DFT results

We ran r2SCAN on orthorhombic LaFeO3 in Pnma and found that its average volume per atom is 12.3 Å3/atom. Experiment gives LaFeO3 (Pnma) a volume of 12.11 Å³/atom (diffraction).

We ran r2SCAN+D4 on hexagonal pentatitanium trisilicide and found that its elastic stiffness constant C33 is 290 GPa, its elastic stiffness constant C44 is 104 GPa and its elastic stiffness constant C66 is 93.9 GPa. Measurements on it find a C33 of 268 GPa (hexagonal Ti5Si3, 298 K), a C44 of 93 GPa (hexagonal Ti5Si3, 298 K) and a C66 of 89.3 GPa (single crystal, rectangular parallelepiped resonance).

When Co3S4 (cobalt(II,III) sulfide) in #227 is calculated with r2SCAN+D4, the a is 9.406 Å. Measurements on it find a = 9.42 Å (H1_1 (spinel type), diffraction).

When Ba2BiInSe5 in #36 is calculated with PBE, the a is 4.363 Å, the lattice parameter b is 19.420 Å and the lattice constant c is 13.382 Å. Experiment gives it a = 4.328, b = 19.117, c = 13.181 Å (293 K, diffraction, on the paper's own axes).

When rhombohedral potassium iodate is calculated with PBEsol, the clamped-ion dielectric permittivity ε(∞) is 4.10.

We ran SCAN on Ti3AlC2 in P63/mmc and found that its average volume per atom is 12.6 Å3/atom.

We ran PBEsol on CoSb2O6 (cobalt(II) antimonate) in #136 and found that its m_spin(Co) is 2.45 Bohr magnetons. Experimentally, it has an ordered moment of 3.3 μB (powder, for Co, neutron diffraction).

When bcc Fe in Im-3m is calculated with AM05, the longitudinal sound velocity is 6.53 km s⁻¹, the transverse speed of sound is 3.51 km s⁻¹ and the θ_Debye is 525 K. In experiments on it, the longitudinal speed of sound is 5.85 km/s (polycrystal, 293 K), the transverse speed of sound is 3.24 km/s (α, 298 K) and the Debye temperature is 470 K (α, bulk).

When yellow indium monochloride (at the r2SCAN+rVV10 geometry) is calculated with HSE06 with spin-orbit coupling, the calculated E_gap is 2.58 eV.

When NaMnF3 in Pnma is calculated with BEEF-vdW (remark: in its own antiferromagnetic order), the magnetic moment is 0.00 μB/atom.

When Sr2Bi2O5 in Pnma is calculated with HSE06+D3, the a is 14.076 Å, the lattice parameter b is 6.123 Å and the lattice constant c is 7.548 Å. In the lab, it shows a = 14.293, b = 6.172, c = 7.651 Å (XRD, on the paper's own axes).

We ran HSEsol on brucite Mg(OH)2 in P-3m1 and found that its average volume per atom is 7.8 Å3/atom. Measurements on Mg(OH)2 (P-3m1) find a volume of 8.20 Å³/atom (diffraction).